compound  symmetry  theory  remark  result  measured
triclinic Rb6NiSi2O8  P-1, triclinic  r²SCAN+U  -  electron effective mass 5.60 electron masses  -
orthorhombic Ba3SrSb2  Immm, orthorhombic  HSE06  -  theoretical band gap 0.0 eV  -
YMg2Rh4Sn  R-3m  r2SCAN  -  states at Fermi level with spin-orbit coupling 0.25 per eV per atom  -
monoclinic CoNbS2  P21/c, monoclinic  r2SCAN  -  mean Bader charge (Co) 0.26 e; mean Bader charge (Nb) 1.52 e; mean Bader charge (S) -0.89 e  -
tetragonal ScAg3Au12  P4/mmm, tetragonal  r2SCAN  -  states at Fermi level with spin-orbit coupling 0.35 per eV per atom  -
orthorhombic FrAcMnSe3  Cmcm, orthorhombic  r²SCAN+rVV10  -  theoretical least direct gap 2.21 eV; theoretical band gap with spin-orbit coupling 2.17 eV  -
orthorhombic Ca7HfN6  Ibam, orthorhombic  r2SCAN  -  gap slope with pressure 24.7 meV/GPa; theoretical gap slope with log volume -2.06 eV; theoretical least direct gap slope with log volume -1.26 eV; hydrostatic bulk modulus 83.3 GPa  -
trigonal SrMgCdCl6  P-31c, trigonal  r²SCAN+rVV10  -  nearest neighbours (Mg–Cl) 2.50 Å; nearest neighbours (Cd–Cl) 2.62 Å; nearest neighbours (Sr–Cl) 2.90 Å  -
monoclinic Tl3AgTe2  P21/c, monoclinic  r2SCAN  -  r2SCAN gap without the coupling 0.77 eV  -
monoclinic FrPdTe  C2/m, monoclinic  r²SCAN+rVV10  -  width of hyperbolic range 1.48 eV; mean interband ε2 from 800 to 2500 nm 1.8  -
ScRhIn  P-62m  r2SCAN  -  mean interband ε2 from 800 to 2500 nm 30  -
monoclinic CeBr2Cl2  P2/c, monoclinic  r²SCAN+rVV10  -  band centre from the valence band top (filled shells, Cl 3p) -2.26 eV  -
orthorhombic BaCe2CoN4  Cmcm, orthorhombic  r2SCAN  -  nearest neighbours (Co–N) 1.95 Å; nearest neighbours (Ce–N) 2.36 Å; nearest neighbours (Ba–N) 2.88 Å  -
BaZn2GaAl  I-4m2  r2SCAN  -  mean Bader basin volume (Ba) 26.1 Å³; mean Bader basin volume (Zn) 22.0 Å³; mean Bader basin volume (Ga) 22.2 Å³; mean Bader basin volume (Al) 18.0 Å³  -
orthorhombic MgV2O4  Pbcm, orthorhombic  r²SCAN+U shifted to the HSE06 gap  -  refractive index at long wavelengths 2.20; electronic permittivity 4.82; refractive index at 589 nm 2.32; birefringence at long wavelengths 0.030; birefringence at 589 nm 0.042; onset of direct absorption at 1 per μm 2.80 eV  -
rhombohedral ThRhH6  R-3m, rhombohedral  r2SCAN  -  field gradient Vzz (Th) 23.7 ×10²¹ V/m²; field gradient's asymmetry (Th) 0.00; quadrupole coupling size (Th) 1781 MHz; highest NQR line (Th) 534 MHz; field gradient Vzz (Rh) -1.52 ×10²¹ V/m²; field gradient's asymmetry (Rh) 0.00  -
triclinic Sr4Ca4Co5Fe3O24  P1, triclinic  HSE06  -  sizes of the largest moments within atomic spheres (Fe) 3.41 μB; sizes of the largest moments within atomic spheres (Co) 2.77 μB; sizes of the largest moments within atomic spheres (O) 0.22 μB  -
orthorhombic Ac2FeN3  Immm, orthorhombic  r2SCAN  -  mean Bader charge (Fe) 1.03 e; mean Bader charge (Ac) 1.97 e; mean Bader charge (N) -1.66 e  -
Y2Ir4GeSi3  P-4m2  r2SCAN  -  resistivity times mean free path along worst axis 51.4 ×10⁻¹⁶ Ω m²  -
Sr2CdZn4Sn3  P-4m2  r2SCAN  -  theoretical band gap 0.0 eV  -
EuHfGe2O7  C2  r2SCAN  -  nearest neighbours (Ge–O) 1.73 Å; nearest neighbours (Hf–O) 2.05 Å; nearest neighbours (Eu–O) 2.39 Å  -
rhombohedral LiAg2InCl6  R3, rhombohedral  r2SCAN  -  hole mass (in the ab plane) 4.7 m_e; hole mass (along c) 5.8 m_e  -
Co2WGa  P4/mmm  r2SCAN  -  resistivity times mean free path along worst axis 17.7 ×10⁻¹⁶ Ω m²  -
Hf4TaRu5  P4/mmm  r2SCAN  metallic, and in good metals electrons carry most of the heat  bulk over shear modulus 2.22; longitudinal sound speed 5.00 km/s; transverse sound speed 2.65 km/s; mean sound speed 2.97 km/s; Debye temperature 346 K; minimum lattice thermal conductivity 0.88 W/(m K)  -
monoclinic CrGe2F6  C2/c, monoclinic  r²SCAN+U+rVV10  -  field gradient Vzz (Cr) 8.64 ×10²¹ V/m²; field gradient's asymmetry (Cr) 0.12; quadrupole coupling size (Cr) 31.3 MHz; highest NQR line (Cr) 15.7 MHz; field gradient Vzz (Ge) -19.6 ×10²¹ V/m²; field gradient's asymmetry (Ge) 0.63  -
monoclinic Ba2SrPt2  C2/m, monoclinic  r2SCAN  -  colour CIELAB (L*) 66; colour CIELAB (a*) -1; colour CIELAB (b*) -1; colour CIELAB (C*) 1  -
tetragonal Pd6InAl  P4/mmm, tetragonal  r2SCAN  -  quadrupole coupling size (Al) 0.708 MHz; highest NQR line (Al) 0.212 MHz  -
monoclinic In2Ga  C2/m, monoclinic  r2SCAN  -  permittivity at 633 nm (ε1) -38; permittivity at 633 nm (ε2) 22  -
triclinic C19H14N4OS  P-1, triclinic  r²SCAN+SOC  -  valence spin splitting 0.00 meV; valence spin splitting coefficient α 0.00 eV Å; conduction spin splitting 0.00 meV; conduction spin splitting coefficient α 0.00 eV Å  -
NaCoPO4  P21/c  r²SCAN+U  -  volume 14 Å³ per atom  volume = 13.75 Å³/atom (150 K, diffraction)
rhombohedral NaBa3OsO6  R-3c, rhombohedral  r2SCAN  -  volume 16 Å³ per atom  -
Y2Ni3Ir  R-3m  r2SCAN  -  volume 16 Å³ per atom  -